Simulation summary

r2SCAN+D3(BJ) predicts that LaHTeSe (Pm) has a volume per atom of 27.1 A^3/atom.
r2SCAN meta-GGA predicts that Pb2CuAs3 (Cc) ((010)-plane biaxial strain: -1.5%) has a volume per atom of 27.0 A^3/atom.
DFT (PBEsol) gives GaAl3As4 (P-43m) (+3% biaxial strain in the (001) plane) a volume per atom of 23.6 A^3/atom.
MACE-MPA-0 (machine-learned potential) predicts that Sc3LuO6 (R3) has a volume per atom of 12.3 A^3/atom.
PET-MAD-S 1.6 (machine-learned potential) gives NbSiSb (P4/nmm) a volume per atom of 18.3 A^3/atom.
MS0 predicts that Zn2CdMg2Te5 (R3m) has a volume per atom of 31.8 A^3/atom.
r2SCAN meta-GGA predicts that ordered MgSe0.5S0.5 (P4/mmm) ((1,1) superlattice) has a volume per atom of 19.0 A^3/atom.
r2SCAN+SOC predicts that Sr2Sc3InO8 (Cm) (+2.25% biaxial strain in the (100) plane) has a volume per atom of 13.1 A^3/atom.
r2SCAN meta-GGA gives SnGaPd (F-43m) a volume per atom of 20.0 A^3/atom.
PET-OMAD-S (machine-learned potential) predicts that InTlS (Cmcm) ((001)-plane biaxial strain: -1.6%) has a volume per atom of 25.9 A^3/atom.
PET-MAD-S 1.6 (machine-learned potential) gives Sr5MgO6 (C2/m) a volume per atom of 15.9 A^3/atom.
HSE06 hybrid DFT gives AgBSe2 (I-42d) a volume per atom of 19.1 A^3/atom.
PET-OMat-S+D3(BJ) (machine-learned potential) predicts that orthorhombic SiS2 has a volume per atom of 23.8 A^3/atom. When SiS2 (Ibam) is measured, the volume is 24.65 Å³/atom (diffraction).
HSE06 hybrid DFT gives Al4N3Sb (Cm) a volume per atom of 14.8 A^3/atom.
SevenNet-0+D3(BJ) (machine-learned potential) predicts that TaZnLaCaO6 (Cm) has a volume per atom of 12.5 A^3/atom.
DFT (PBEsol) gives KIrS2 (P-3m1) a volume per atom of 19.9 A^3/atom.
r2SCAN+D3(BJ) gives RuO4 (I-42m) a volume per atom of 15.0 A^3/atom.
DFT-LDA gives CsHg2 (Imma) a volume per atom of 33.0 A^3/atom.
DFT (PBEsol) predicts that SnIn2S5 (P1) has a volume per atom of 28.9 A^3/atom.
MACE-MPA-0 (machine-learned potential) gives AlCuNiZr (F-43m) ((001)-plane biaxial strain: +0.75%) a volume per atom of 14.9 A^3/atom.
OFR2 gives SnPt6Mg (P4/mmm) a volume per atom of 15.5 A^3/atom.
DFT (PBEsol) gives LaTeO3F (P-1) a volume per atom of 19.3 A^3/atom.
DFT (PBEsol) predicts that Ga2LiNaTe4 (I-4) has a volume per atom of 31.6 A^3/atom.
DFT (PBEsol) predicts that Mg3Zn2Se5 (R-3m) has a volume per atom of 19.5 A^3/atom.